Simulation summary

1. Li2CdSnSe4 (I-42m): HSE06 calculated smallest direct gap 2.195 eV [experiment: Li2CdSnSe4 (Pna21): band gap = 2.2 eV (powder, diffuse reflectance)]
2. zincblende cadmium sulfide: PBEsol calculated smallest direct gap 1.012 eV [experiment: band gap = 2.42 eV (sphalerite, 298 K)]
3. Rb2LiBi (Cmcm), biaxial ε_∥ = +2%, (001) plane: HSE06 calculated smallest direct gap 0.906 eV, strain energy per atom 2.282 meV atom⁻¹, mean in-plane stress σ_∥ (positive = tensile) 0.424 GPa
4. Sc2InAlN4 (R-3m), biaxial ε_∥ = -1.5%, (0001) plane: DD-r2SCANH calculated smallest direct gap 3.264 eV
5. Pb3Sn2SeTe4 (I4mm): r2SCAN+SOC (remark: doubtful: the gap is so narrow that the bands may be crossed or inverted) calculated smallest direct gap 0.035 eV
6. GaAl2P2Sb (I-4m2), -1.2% uniaxial strain along [001]: HSE06 calculated smallest direct gap 1.767 eV
7. Pb6SnTe7 (R-3m): HSE06 calculated smallest direct gap 1.002 eV
8. ScAlN2 (I41/amd), external pressure of 4 GPa: RS-DDH calculated smallest direct gap 2.033 eV